First-principles data

* hexagonal TiPt$_{2}$CoGe$_{2}$ (space group P$\bar{6}$m2, No. 187), 3 GPa: HSE06 magnetization M 0.35 μB/atom
* hexagonal IrCo$_{5}$ (space group P$\bar{6}$2m, No. 189), sheared by +3.6% between the [1$\bar{1}$00] and [0001] axes: r²SCAN magnetization M 1.62 μB/atom
* monoclinic MnFe$_{4}$Pt$_{3}$ (space group Pm, No. 6), +2% isotropic strain within the (001) plane: r²SCAN (remark: doubtful: the cells may differ in a second way, such as a distortion that only some of them made, so their differences needn't come from the stated change) magnetization M 0.01 μB/atom
* rhombohedral AlCo$_{3}$Ag (space group R3m, No. 160): BEEF-vdW magnetization M 0.86 μB/atom
* orthorhombic MnFe$_{8}$Pd$_{2}$Ni (space group Pmm2, No. 25): HSE12 magnetization M 2.47 μB/atom
* rhombohedral BaVCl$_{6}$ (space group R$\bar{3}$, No. 148), ↑↑↓ spin order: LDA magnetization M 0.04 μB/atom
* rhombohedral NaCrSe$_{2}$ (space group R$\bar{3}$m, No. 166): OFR2 magnetization M 0.75 μB/atom [experiment: saturation moment per atom 0.75 μB (single crystal, in a saturating field, 2 K, SQUID magnetometry)]
* monoclinic ZrV$_{2}$SeS$_{5}$ (space group Cm, No. 8): HSE12 magnetization M 0.22 μB/atom
* orthorhombic CrPSiO (space group Pmc2$_{1}$, No. 26), up-up-down-down spin configuration: r²SCAN magnetization M 0.00 μB/atom
* orthorhombic MnCo$_{2}$B$_{4}$ (space group Immm, No. 71): LDA magnetization M 0.20 μB/atom
* orthorhombic Mn$_{2}$FePb$_{3}$ (space group Cmmm, No. 65): r²SCAN magnetization M 1.67 μB/atom
* FeCo3Au3 (space group Cm), -1.5% uniaxial strain along [100]: HSE06 magnetization M 1.30 μB/atom